DFT-PBE predicts that Mn2Ca3O7 [Cmcm] (-3.6% uniaxial deformation along [001], cell otherwise fixed) has a mean NN distance of 1.989 Å, a shortest Ca–neighbor distance in the first coordination shell of 2.280 Å and a d_max from Ca to its first coordination shell of 2.686 Å.
DFT (LDA) gives a sheet of HfSSe (+1.6% uniaxial strain along a shortest lattice vector, other dimensions held) a lowest zone-centre optic mode frequency (negative when imaginary) of 51.54 cm⁻¹.
DFT-PBEsol gives MoCr2O9 [P4/mmm] (at 5 GPa) a volumetric change of -2.212 %.
PET-OMAD-S (machine-learned potential) predicts that a 2D slab of MoTaSe4 has a ΔH_f of -0.77 eV atom⁻¹.
r2SCAN+rVV10 predicts that ReSSe [R3m] (remark: doubtful: it relaxed to a cell whose proportions differ from the given one's by over 8%) has a density of states within about 0.2 eV of the Fermi energy of 0.810 states/eV per atom, a mean Fermi velocity ⟨v_F⟩ of 1.945 10⁵ m/s, an elastic constant C11 of 51.33 GPa, an elastic constant C12 of 132.0 GPa, an elastic constant C13 of 18.71 GPa and an elastic constant C33 of 44.47 GPa.
HSE06@PBE predicts that Ga2Al2PSb3 [Amm2] (at 0.5 GPa) has a theoretical min. direct gap of 0.817 eV.
DFT-PBEsol predicts that Pb4Pt [P4/nbm] (at 4.5 GPa) has a lattice constant a of 6.605 Å, a lattice parameter c of 5.701 Å, a density of 13.67 g/cc, a mean NN distance of 2.856 Å, a shortest Pb–neighbor distance in the first coordination shell of 2.856 Å and a d_max from Pb to its first coordination shell of 3.672 Å. Experimentally, Pb4Pt (P4/nbm) at ambient pressure has a = 6.666, c = 5.978 Å (powder X-ray diffraction).
PET-OMat-S (machine-learned potential) predicts that TaSi4C5 [R3m] has a V/N of 11.2 Å³ per atom.